DFT results

When Ca₄SiTe₂ (I4̄2d) is calculated with r2SCANh, the computed band-gap energy is 1.78 eV.
We ran r2SCAN+rVV10 on Sr₄Sc₇HfZr₄AsS₂₃ (P1) and found that its computed band-gap energy is 1.32 eV.
Experimentally, GeSe (Pnma) has a band gap of 1.2 eV (optical). When alpha-GeSe is calculated with HSE06, the computed band-gap energy is 1.38 eV.
We ran r2SCAN on Na₂Mg₂NiGa₄Al₁₈Ti₂O₄₁ (Cm) and found that its computed band-gap energy is 0.08 eV.
We ran r2SCANh on Cd₃₁Be₇Ga₂S₄₀ (P1) and found that its computed band-gap energy is 0.87 eV.
We ran HSE06 on Na₄CuAgSb₂ (Pmma) and found that its computed band-gap energy is 1.01 eV.
When La2MgTeSe3 (Pnma) is calculated with r2SCAN, the computed band-gap energy is 2.39 eV.
When Hf2GeO5 (P21/c) is calculated with HSE06, the computed band-gap energy is 3.57 eV.
When Li₂Ga₂TiGeO₈ (P222₁) is calculated with HSE06, the computed band-gap energy is 4.76 eV.
When Au₂SiO₃ (P4₁) is calculated with HSE06, the computed band-gap energy is 2.90 eV.
We ran HSE06 on SnGe6Si (R3m) and found that its computed band-gap energy is 0.41 eV.
When Cs₂Ni₃In₅ (R3̄m) is calculated with r2SCAN+rVV10, the computed band-gap energy is 0.00 eV.
When CsGa₄O(OH)₃F₈ (Cm) is calculated with HSE06, the computed band-gap energy is 4.83 eV.
We ran r2SCANh on CaIr₂P₂ (P3₂21) and found that its computed band-gap energy is 0.82 eV.
We ran r2SCAN+rVV10 on Sc₃SbS₆ (R3̄) and found that its computed band-gap energy is 1.09 eV.
We ran HSE06 on Ca₃GaN₃ (P6₃/m) and found that its computed band-gap energy is 1.86 eV.